DFT results

Task: estimate the PBEsol result for tetragonal LaMo<sub>2</sub>Ga<sub>2</sub>C (P4/mmm, tetragonal).
Answer: lowest zone-centre optic mode frequency (negative when imaginary) 128.7 1/cm

Task: estimate the PBEsol result for tetragonal ZrTiAg<sub>2</sub>Cu<sub>2</sub>In<sub>2</sub> (P-4m2, tetragonal).
Answer: intrinsic resistivity at 300 K 24.6 μΩ-cm

Q: What does r²SCAN give for tetragonal ordered MgS<sub>0.6</sub>Te<sub>0.4</sub> (I-4m2, tetragonal)?
A: The formation energy per atom is -1.38 eV atom⁻¹.

Task: estimate the HSE06 result for orthorhombic CaNiC<sub>2</sub> (Amm2, orthorhombic).
Answer: lowest zone-centre optic mode frequency (negative when imaginary) 209.3 1/cm

Q: What does HSE06 give for CuPt-ordered GaP<sub>0.5</sub>As<sub>0.5</sub>?
A: The calculated bandgap is 1.89 eV.
In experiments on GaP0.5As0.5 (alloy, F-43m), the band gap is 2.0 eV (300 K).

Q: What does HSE06 give for tetragonal ordered Ta<sub>0.5</sub>Nb<sub>2.5</sub>Si (P-4m2, tetragonal)?
A: The density of states N(E) averaged over approximately E<sub>F</sub> ± 0.4 eV is 0.704 states/eV per atom, the Hill-averaged shear modulus G<sub>H</sub> is 94.21 GPa, the Young's modulus E in the Hill approximation is 244.2 GPa, the ΔH<sub>mix</sub> relative to Nb<sub>3</sub>Si (Pm-3n) and Ta<sub>3</sub>Si (Pm-3n) is -10.52 meV per atom, the Poisson's ratio (Hill) is 0.296 and the longitudinal wave velocity of the polycrystalline aggregate is 6.055 km s⁻¹.

Q: What does r2SCAN+SOC give for HfZn3 (Pm-3m)?
A: The formation energy per atom is -0.21 eV atom⁻¹.

Q: What does HSE06 give for tetragonal BeZnSn<sub>2</sub>As<sub>4</sub> (I-4, tetragonal)?
A: The V/N is 23.7 Å^3/atom.

Task: estimate the PBEsol result for Cu2SnS3 (Cc).
Answer: lowest zone-centre optic mode frequency (negative when imaginary) 55.26 1/cm

Q: What does r2SCAN+D3(BJ)-ATM give for β-Sn (I4<sub>1</sub>/amd, tetragonal) ((100) plane strained biaxially by -1.2%)?
A: The density of states N(E) averaged over approximately E<sub>F</sub> ± 0.2 eV is 0.426 states/eV per atom, the mean Fermi velocity ⟨v<sub>F</sub>⟩ is 13.60 10⁵ m/s, the Drude ħω_p (rms average over x, y and z) is 9.228 eV, the orientationally averaged ρλ figure of merit is 8.562 10⁻¹⁶ Ω m², the E<sub>strain</sub> is 1.220 meV per atom and the avg. in-plane stress (+ = tension) is -1.022 GPa.

Task: estimate the PBEsol result for orthorhombic ZnGeN2 (Pna21).
Answer: V/N 11.3 Å^3/atom
In experiments on it, the volume is 11.40 Å³/atom (diffraction).

Q: What does HSEsol give for rhombohedral V<sub>6</sub>Nb (R-3, rhombohedral) (remark: doubtful: it relaxed to a cell whose proportions differ from the given one's by over 8%)?
A: The density of states N(E) averaged over approximately E<sub>F</sub> ± 0.2 eV is 0.944 states/eV per atom.

Task: estimate the PBEsol result for L12 Au<sub>3</sub>Ni.
Answer: V/N 15.4 Å^3/atom

Task: estimate the PBEsol result for InGa3Al2N6 (C222) (remark: without LO-TO splitting).
Answer: highest-frequency Γ mode without LO–TO splitting 709 1/cm

Q: What does HISS give for CdIr2Sn2 (P-3m1) (+3% biaxial strain in the (0001) plane, other dimensions held)?
A: The lowest zone-centre optic mode frequency (negative when imaginary) is 65.48 1/cm.

Q: What does HSE06 give for tetragonal SnTiGe2Te2 (P4mm) (+1.2% strain applied along the [001] axis) (remark: without LO-TO splitting)?
A: The highest-frequency Γ mode without LO–TO splitting is 225 1/cm.